DFT results

- P8Se3S17 in C2: r²SCAN mass density 2.37 g/cc, energy relative to competing phases 47 meV/atom, atomization energy per atom 3.19 eV atom⁻¹
- GeIrO3 in R-3: r²SCAN (remark: the magnetic order is undecided) maximum local magnetic moment 0.50 Bohr magnetons, μ0M 0.16 T, abs(P(EF)) 100 %, ferromagnetic stabilization energy relative to the lowest competing magnetic order 0.0 meV per magnetic atom
- BaCaB4C4 in P4/nbm: r²SCAN G 94 GPa, Young modulus 228 GPa
- Cr2OsO6 in P42/mnm: r²SCAN+U G 111 GPa, Young modulus 288 GPa
- TiIn2Sn in Pbam: r²SCAN E_form -0.2 eV atom⁻¹
- β-cristobalite SiO2 in I-42d: HSE theoretical minimum direct energy gap 7.59 eV, mass density 2.16 g/cc; vs measured: SiO2 (P42/mnm): optical gap = 8.75 eV (single crystal, 290 K, optical absorption threshold); SiO2 (α tridymite, C2/c): density = 2270 kg/m³
- Mo9Ge in P-4m2: r²SCAN magnetic moment per atom 0.0 μ_B/atom
- La3Mg4Sb5O21 (010) surface in P1: r²SCAN+U (remark: may be polar) surface energy per unit area 1.4 J m⁻²
- MoReAlSi3 in P42/mnm: r²SCAN G 181.9 GPa, Young modulus 428 GPa
- BaRuF5 in P212121: r²SCAN+U (remark: the magnetic order is undecided) maximum local magnetic moment 0.64 Bohr magnetons, μ0M 0.12 T, ferromagnetic stabilization energy relative to the lowest competing magnetic order 0.0 meV per magnetic atom
- Cu2ZrO4 in Imma: r²SCAN maximum local magnetic moment 0.71 Bohr magnetons, μ0M 0.29 T, abs(P(EF)) 99 %, ferromagnetic stabilization energy relative to the lowest competing magnetic order 10 meV per magnetic atom
- MnAlF7 in P21/c: r²SCAN+U (remark: the magnetic order is undecided) maximum local magnetic moment 2.35 Bohr magnetons, μ0M 0.34 T, ferromagnetic stabilization energy relative to the lowest competing magnetic order 0.0 meV per magnetic atom
- Ag2SiO5 in P-1: r²SCAN average volume per atom 14 Å^3/atom
- InAlNbSe5 in C2: r²SCAN+rVV10 maximum local magnetic moment 0.52 Bohr magnetons, μ0M 0.00 T, abs(P(EF)) 0.00 %, ferromagnetic stabilization energy relative to the lowest competing magnetic order -6 meV per magnetic atom
- ScAlNb2Te6 in Pnma: r²SCAN+rVV10 mass density 6.06 g/cc, energy relative to competing phases 110 meV/atom, atomization energy per atom 4.33 eV atom⁻¹, N(EF) 0.10 per eV per atom
- ZrRuP2 in Immm: r²SCAN+rVV10 average volume per atom 16 Å^3/atom
- LiGaGeSiN4 in Pc, (010) surface: r²SCAN IP 5.4 eV
- ZnS2 in P63/mmc: r²SCAN+rVV10 mass density 3.52 g/cc, energy relative to competing phases 534 meV/atom, atomization energy per atom 2.73 eV atom⁻¹
- AlPO4 in P-1: r²SCAN E_form -2.7 eV atom⁻¹; vs measured: AlPO4 (phase not stated): formation enthalpy = -1733.8 kJ/mol, or -2.9949 eV/atom (single crystal, 298 K)
- InSi6 in P-3m1: r²SCAN average volume per atom 21 Å^3/atom
- Na3NbO4 in I-43m: HSE theoretical minimum direct energy gap 5.75 eV
- NiScRhO5 in Cc: r²SCAN+U E_form -1.8 eV atom⁻¹
- Ni2Sb2Se5 in P3m1: r²SCAN+rVV10 average volume per atom 22 Å^3/atom
- Ge2NbO6 in R-3m: r²SCAN E_form -1.9 eV atom⁻¹
- SnSi6 in C2/m: r²SCAN mass density 3.11 g/cc, energy relative to competing phases 48 meV/atom, atomization energy per atom 4.42 eV atom⁻¹, N(EF) 0.07 per eV per atom
- Hf2V3FeC2 in P4mm: r²SCAN mass density 9.23 g/cc, energy relative to competing phases 104 meV/atom, atomization energy per atom 6.31 eV atom⁻¹, N(EF) 0.44 per eV per atom
- Hf2Ni5N in Cmcm: r²SCAN (remark: the magnetic order is undecided) maximum local magnetic moment 0.75 Bohr magnetons, μ0M 0.11 T, abs(P(EF)) 13 %
- ZnCr2O2(PO4)2 in P21/c, double counting: following, kelvin: 600: PBEsol+DMFT at 600 K, paramagnetic Eg (DMFT, paramagnetic) 0.0 eV, maximum persistent local magnetic moment along one axis in the paramagnetic state (DMFT) 2.01 Bohr magnetons, maximum root-mean-square z component of the instantaneous local moment in DMFT 2.38 Bohr magnetons
- AlNbMoO7 in Pnma: r²SCAN+rVV10 average volume per atom 14 Å^3/atom
- Au2SbSe3 in C2/c: r²SCAN+rVV10 E_form -0.1 eV atom⁻¹
- Sc5Ge2 in Pmc21: r²SCAN maximum local magnetic moment 0.26 Bohr magnetons, μ0M 0.00 T, abs(P(EF)) 0.00 %, ferromagnetic stabilization energy relative to the lowest competing magnetic order -4 meV per magnetic atom
- SrScO2 in P4/mmm: r²SCAN magnetic moment per atom 0.0 μ_B/atom